First-principles data

GaInSe2 in I4cm, no. 108 by rev-vdW-DF2 => near-Fermi-level density of states (DOS, window half-width ≈ 0.2 eV) 0.130 states/eV per atom, total-energy difference E − E_P3m1 0.25 meV/atom
Mg3S3SeZn in Pmm2, no. 25, -2% biaxial strain in the (001) plane by WC (remark: doubtful) => directional harmonic mean hole mass ⟨1/mh*⟩⁻¹ 0.843 m₀
Al2B3N4P in Imm2, no. 44, +3.38% shear strain between [001] and [100] by DFT-PBE => E_strain 6.435 meV/atom, shear component of the stress tensor 6.842 GPa
Ga2GeTe4 in I-4m2, no. 119, at 3 GPa by DFT-PBEsol => near-Fermi-level density of states (DOS, window half-width ≈ 0.2 eV) 0.545 states/eV per atom
AlGaN2 in P3m1, no. 156, +2% uniaxial strain along [0001] by PET-OMat-S+D3(BJ) (machine-learned potential) => V/N 11.1 Å³/atom
Al2CoRu in P4/mmm, no. 123 by DFT (LDA) => ΔEf -0.67 eV per atom
AsNb3P2 in Cm, no. 8, +2% biaxial strain in the (010) plane by DFT (LDA) => calculated E_gap 0.00 eV
CrN2Ta in Imm2, no. 44, on the lattice of TaWN2 by DFT-PBE => net spin moment 0.23 μB per atom
BiGaIn2Sb2 in Imm2, no. 44 by MACE-MPA-0 (machine-learned potential) => lowest optical-branch frequency at the BZ center (negative for an imaginary mode) 36.36 cm⁻¹
SSn3Te2 in I4/mmm, no. 139, on the lattice of Ge3STe2 by DFT-r2SCAN => near-Fermi-level density of states (DOS, window half-width ≈ 0.2 eV) 0.161 states/eV per atom
AgIn in P-3m1 by DFT-r2SCAN => theoretical density 8.716 g/cm³, mean nearest-neighbour distance 2.891 Å, a-axis length 3.260 Å, unit-cell edge length c 9.221 Å, mean Ag-site bond distance (CN = 6) 2.891 Å
HfNa2O4Zn in C2/m, no. 12 by DFT-PBEsol => lowest optical-branch frequency at the BZ center (negative for an imaginary mode) 102.9 cm⁻¹
AuGaO2 in P4mm, no. 99 by WC => near-Fermi-level density of states (DOS, window half-width ≈ 0.2 eV) 0.402 states/eV per atom
SSe5Sn3 in P3m1, no. 156 by SevenNet-0+D3(BJ) (machine-learned potential) => V/N 24.3 Å³/atom
BaNb2O6Pb in I4/mmm, no. 139 by DFT-r2SCAN => V/N 13.6 Å³/atom
Ni2Cu3 in C2/m, +0.75% biaxial strain in the (100) plane by DFT-PBEsol => V/N 11.0 Å³/atom
TiO2 (titanium dioxide) in Pnma, no. 62, +1.5% biaxial strain in the (010) plane by Buckingham (force field) (remark: doubtful: it relaxed to a cell whose proportions differ from the given one's by over 8%) => V/N 17.6 Å³/atom [measured: unstrained TiO2 (P42/mnm): volume = 10.41 Å³/atom (diffraction)]
Ga4InN4Sb in R3m, no. 160 by DFT-PBEsol => near-Fermi-level density of states (DOS, window half-width ≈ 0.2 eV) 0.109 states/eV per atom
Mg3Se8Zn5 in Pm, no. 6 by DFT-r2SCAN => directional harmonic mean hole mass ⟨1/mh*⟩⁻¹ 0.414 m₀
Cu4KSe3 in P4/mmm, no. 123, +2.4% uniaxial strain along [100], other dimensions held by DFT-PBEsol => near-Fermi-level density of states (DOS, window half-width ≈ 0.2 eV) 0.412 states/eV per atom, E_strain 2.355 meV/atom, σ (uniaxial, tension positive) 1.781 GPa
C2SiTa in R3m, no. 160 by PET-OMAD-S (machine-learned potential) => shear modulus (VRH average) 88.61 GPa, E_Hill 232.4 GPa, C11 361.1 GPa, C12 112.4 GPa, C13 128.6 GPa, C33 387.3 GPa
CaCu5-type lanthanum pentanickel, +1.6% biaxial strain in the (0001) plane by DFT-r2SCAN => near-Fermi-level density of states (DOS, window half-width ≈ 0.2 eV) 0.713 states/eV per atom, spin polarization near EF -55.96 %, largest on-site spin moment 0.437 μB
TaNbCo4 in P-6m2, spins ferromagnetic by DFT-PBE => V/N 12.7 Å³/atom
zircon-type BNbO4 by r2SCAN+D3(BJ) (remark: without LO-TO splitting) => ω_max(Γ) 994 cm⁻¹